ordered YAl0.5In0.5O3 [Cm, monoclinic], biaxially strained by -1% in the (100) plane; r2SCAN (remark: without LO-TO splitting); ω_max(Γ) 749 1/cm
cotunnite hafnium(IV) oxide; HISS (remark: without LO-TO splitting); ω_max(Γ) 736 1/cm; vs observed: HfO2 (P21/c): highest zone-centre phonon = 773 cm⁻¹ (Raman scattering)
wurtzite beryllium monosulfide, biaxially strained by +2% in the (0001) plane; r2SCAN (remark: without LO-TO splitting); ω_max(Γ) 594 1/cm
TiSnS2Te2 [P3m1]; optPBE-vdW (remark: without LO-TO splitting); ω_max(Γ) 320 1/cm
Ca3MgPSbI2 [Pm]; PBEsol (remark: without LO-TO splitting); ω_max(Γ) 283 1/cm
Cs2 I4 Se1 [I4/mmm, tetragonal]; r2SCAN (remark: without LO-TO splitting); ω_max(Γ) 138 1/cm
ordered Mg0.25Cd0.75S0.5Se0.5 [R3m, rhombohedral], under biaxial strain of +2% in the (0001) plane, other dimensions fixed; PBEsol (remark: without LO-TO splitting); ω_max(Γ) 281 1/cm
In2 Pb1 [C2/m, monoclinic]; PET-MAD-S 1.6 (machine-learned potential) (remark: without LO-TO splitting); ω_max(Γ) 94 1/cm